We ran vdW-DF-cx on spinel ZnCr2S4 (remark: without LO-TO splitting) and found that its highest zone-center phonon frequency is 386 cm⁻¹.

When chalcopyrite CuGaS2 is calculated with PBE+D3 (remark: without LO-TO splitting), the highest zone-center phonon frequency is 359 cm⁻¹. When it is measured, the highest zone-centre phonon is 372 cm⁻¹ (chalcopyrite, Raman spectroscopy).

We ran r2SCAN+rVV10 on BaMnO3 (P63mc) (remark: without LO-TO splitting) and found that its highest zone-center phonon frequency is 680 cm⁻¹. In experiments on it, the highest zone-centre phonon is 663 cm⁻¹ (polycrystal, 300 K, infrared reflectivity).

We ran revPBE on AgGaTe2 (#122) (remark: without LO-TO splitting) and found that its highest zone-center phonon frequency is 185 cm⁻¹.

We ran r2SCAN+rVV10 on rock-salt MgS (Fm-3m) (remark: without LO-TO splitting) and found that its highest zone-center phonon frequency is 244 cm⁻¹. In experiments on MgS (Fm-3m), the highest zone-centre phonon is 240 cm⁻¹ (infrared spectroscopy).

We ran vdW-DF-cx on cubic SrCl2 (remark: without LO-TO splitting) and found that its highest zone-center phonon frequency is 184 cm⁻¹.

We ran PET-OMAD, harmonic, on a structure that the potential relaxed and DFT didn't on Ta4AlC3 (P63/mmc) (remark: without LO-TO splitting) and found that its highest zone-center phonon frequency is 717 cm⁻¹. Measurements on it find a highest zone-centre phonon of 685 cm⁻¹ (α, highest Raman-active mode, E1g, Raman spectroscopy).

When scheelite-type BaMoO4 (I41/a) is calculated with LAK (remark: without LO-TO splitting), the highest zone-center phonon frequency is 899 cm⁻¹. As measured, it has a highest zone-centre phonon of 892 cm⁻¹ (spontaneous Raman).

When Cu2SnS3 (#9) is calculated with r2SCAN+rVV10 (remark: without LO-TO splitting), the highest zone-center phonon frequency is 360 cm⁻¹.

When pyrophanite (MnTiO3) (R-3) is calculated with PBEsol, harmonic, on the crystal relaxed again in that (remark: without LO-TO splitting), the highest zone-center phonon frequency is 630 cm⁻¹. Experiment gives it a highest zone-centre phonon of 684 cm⁻¹ (ilmenite, ceramic, 300 K, Raman spectroscopy).

We ran vdW-DF-cx on delafossite CuFeO2 (R-3m) (remark: without LO-TO splitting) and found that its highest zone-center phonon frequency is 680 cm⁻¹. In the lab, it shows a highest zone-centre phonon of 692 cm⁻¹ (delafossite 3R rhombohedral, single crystal, 300 K, polarized micro-Raman).

When trigonal Li2ZrF6 is calculated with r2SCAN+D4 (remark: without LO-TO splitting), the highest zone-center phonon frequency is 581 cm⁻¹.

We ran revPBE on EuPd2Si2 (#139) (remark: without LO-TO splitting) and found that its highest zone-center phonon frequency is 341 cm⁻¹. Experiment gives it a highest zone-centre phonon of 339 cm⁻¹ (tetragonal ThCr2Si2-type, single crystal, 300 K, Raman scattering).

We ran HSE06 on c-BN (remark: without LO-TO splitting) and found that its highest zone-center phonon frequency is 1082 cm⁻¹. When it is measured, the highest zone-centre phonon is 1056 cm⁻¹ (zinc blende (cubic), Raman scattering).

We ran rev-vdW-DF2 on TmPO4 (I41/amd) (remark: without LO-TO splitting) and found that its highest zone-center phonon frequency is 1035 cm⁻¹. Measurements on it find a highest zone-centre phonon of 1065 cm⁻¹ (single crystal, 295 K, polarised Raman scattering).

We ran PBE0 on ErPO4 (I41/amd) (remark: without LO-TO splitting) and found that its highest zone-center phonon frequency is 1080 cm⁻¹. As measured, ErPO4 (I41/amd) has a highest zone-centre phonon of 1060 cm⁻¹ (single crystal, 295 K, polarised Raman scattering).

We ran r2SCAN+D3 on ilmenite-type MgTiO3 (remark: without LO-TO splitting) and found that its highest zone-center phonon frequency is 725 cm⁻¹. In the lab, it shows a highest zone-centre phonon of 714 cm⁻¹ (powder, 293 K, Raman spectroscopy).

We ran RPBE on Nd2Zr2O7 (#227) (remark: without LO-TO splitting) and found that its highest zone-center phonon frequency is 711 cm⁻¹.

We ran PBEsol on NdVO4 (#141) (remark: without LO-TO splitting) and found that its highest zone-center phonon frequency is 884 cm⁻¹. In experiments on it, the highest zone-centre phonon is 871 cm⁻¹ (zircon, single crystal, 298 K, A1g, highest Raman-active mode).

We ran RPBE on anosovite-type Ta3N5 (remark: without LO-TO splitting) and found that its highest zone-center phonon frequency is 851 cm⁻¹. In the lab, Ta3N5 (orthorhombic Ta3N5, Cmcm) shows a highest zone-centre phonon of 910 cm⁻¹ (film, 300 K, Raman spectroscopy).

We ran SCAN on ZnAl2O4 spinel (Fd-3m) (remark: without LO-TO splitting) and found that its highest zone-center phonon frequency is 789 cm⁻¹. Measurements on it find a highest zone-centre phonon of 758 cm⁻¹ (single crystal, Raman).

We ran HSE06 on Nb2CAs MAX phase (#194) (remark: without LO-TO splitting) and found that its highest zone-center phonon frequency is 630 cm⁻¹.

We ran RPBE on fluorite CdF2 (remark: without LO-TO splitting) and found that its highest zone-center phonon frequency is 268 cm⁻¹. In the lab, CdF2 (Fm-3m) shows a highest zone-centre phonon of 315 cm⁻¹ (300 K, Raman scattering).

We ran vdW-DF3-opt2 on eskolaite (Cr2O3) (remark: without LO-TO splitting) and found that its highest zone-center phonon frequency is 635 cm⁻¹.

When rock-salt NaCl (Fm-3m) is calculated with r2SCAN (remark: without LO-TO splitting), the highest zone-center phonon frequency is 174 cm⁻¹. As measured, NaCl (Fm-3m) has a highest zone-centre phonon of 164 cm⁻¹ (film, far-infrared transmission).

When alpha-BeO is calculated with r2SCAN+D4 (remark: without LO-TO splitting), the highest zone-center phonon frequency is 905 cm⁻¹. As measured, BeO (P63mc) has a highest zone-centre phonon of 1097 cm⁻¹ (bromellite, Raman).

We ran PBE on Mg3Al2Si3O12 garnet (remark: without LO-TO splitting) and found that its highest zone-center phonon frequency is 1018 cm⁻¹.

We ran r2SCAN0 on PtSe2 (#164) (remark: it relaxed far from the starting structure; without LO-TO splitting) and found that its highest zone-center phonon frequency is 248 cm⁻¹.

When gamma-CuI (F-43m) is calculated with BEEF-vdW (remark: without LO-TO splitting), the highest zone-center phonon frequency is 107 cm⁻¹. In experiments on it, the highest zone-centre phonon is 126 cm⁻¹ (300 K, inelastic neutron scattering).

We ran PET-OMAD, harmonic, on a structure that the potential relaxed and DFT didn't on hexagonal CdSe (remark: without LO-TO splitting) and found that its highest zone-center phonon frequency is 184 cm⁻¹.

When chalcopyrite ZnGeP2 is calculated with B3LYP (remark: without LO-TO splitting), the highest zone-center phonon frequency is 380 cm⁻¹. As measured, ZnGeP2 (I-42d) has a highest zone-centre phonon of 399 cm⁻¹ (optical phonon spectroscopy).

When WTe2 (Pmn21) is calculated with revPBE (remark: it relaxed far from the starting structure; without LO-TO splitting), the highest zone-center phonon frequency is 232 cm⁻¹.